First-principles data

1. ReRu3 (P63/mmc): DFT (PBEsol) enthalpy of formation -0.08 eV/atom
2. SnGeBi₄Te₈ (No. 12), nanosheet, thickness 1 layer: rev-vdW-DF2 enthalpy of formation -0.17 eV/atom
3. Th2Ga (I4/mcm): DFT (PBEsol) enthalpy of formation -0.38 eV/atom
4. GaSc₂AlB₂N₆ (No. 8): PET-OMAD-S+D3(BJ) (machine-learned potential) enthalpy of formation -1.17 eV/atom
5. HfSn₂S₆ (No. 148): PBE+D3(BJ) enthalpy of formation -0.85 eV/atom
6. Si5GeN8 (R-3m): TPSS (remark: doubtful: it includes the strain energy of another functional's geometry) enthalpy of formation -0.84 eV/atom
7. ScInO₃ (No. 161): DFT-LDA (remark: doubtful: it includes the strain energy of another functional's geometry) enthalpy of formation -2.86 eV/atom
8. K₅Sr₂P₃ (No. 139): MACE-MPA-0+D3(BJ) (machine-learned potential) enthalpy of formation -0.54 eV/atom
9. Ir₂B₃ (No. 12): DFT (PBE) enthalpy of formation -0.08 eV/atom
10. TiWSi₄ (No. 22): vdW-DF2 (remark: doubtful: it includes the strain energy of another functional's geometry) enthalpy of formation 0.02 eV/atom
11. skutterudite rhodium triantimonide: DFT (r2SCAN) enthalpy of formation -0.45 eV/atom; vs measured: formation enthalpy -135.2 kJ/mol (powder, high-temperature direct synthesis calorimetry)
12. GeSi₃ (No. 31): DFT (PBE) (remark: doubtful: it includes the strain energy of another functional's geometry) enthalpy of formation 0.02 eV/atom
13. Na3Ag2F5 (Immm): DFT (PBE) enthalpy of formation -2.00 eV/atom
14. GaAlAs₂ (No. 31): PET-MAD-S 1.6 (machine-learned potential) enthalpy of formation -0.53 eV/atom
15. Pb2Si3Ge5 (Imm2): LAK enthalpy of formation 0.19 eV/atom
16. Hf₃ZrTi₂N₆ (No. 6): DFT (PBEsol) enthalpy of formation -1.95 eV/atom
17. Ti₃VO₈ (No. 12): DFT (r2SCAN) (remark: doubtful: it includes the strain energy of another functional's geometry) enthalpy of formation -3.14 eV/atom
18. Sn₃SiGe₄ (No. 146): DFT (PBE) enthalpy of formation 0.18 eV/atom
19. TiV₃Mn₄B₄ (No. 38): SevenNet-l3i5 (machine-learned potential) enthalpy of formation -0.53 eV/atom
20. C40 NbSi2 (P6222): DFT-LDA (remark: doubtful: it includes the strain energy of another functional's geometry) enthalpy of formation -0.64 eV/atom; vs measured: formation enthalpy -0.464 eV/atom (298 K)
21. LiCd (R-3m): PBE+D3 (remark: doubtful: it includes the strain energy of another functional's geometry) enthalpy of formation -0.19 eV/atom
22. InGaAlAsSb₂ (No. 21): DFT (r2SCAN) enthalpy of formation 0.05 eV/atom
23. VSnS₄ (No. 12): rVV10 enthalpy of formation -0.65 eV/atom
24. Janus SnSSe (No. 156), nanosheet, thickness 1 layer: r2SCAN+D3(BJ) enthalpy of formation -0.42 eV/atom